PBEsol predicts that BaPbTi2O6 in P4/mmm, No. 123 (remark: without LO-TO splitting) has a top optical phonon of 686 cm-1.

PET-OMat-S (machine-learned potential) predicts that RbPbCl3 in Pm-3m, No. 221 (2 GPa) (remark: without LO-TO splitting) has a top optical phonon of 169 cm-1.

PBEsol predicts that hcp Cu ((11-20) in-plane biaxial strain of +3%) (remark: without LO-TO splitting) has a top optical phonon of 227 cm-1.

As measured, unstrained AgCl (Fm-3m) has a highest zone-centre phonon of 105 cm⁻¹ (290 K, far-infrared reflection). r2SCAN+D4 gives rock-salt AgCl in Fm-3m (+1.5% uniaxial strain along [001]) (remark: without LO-TO splitting) a top optical phonon of 129 cm-1.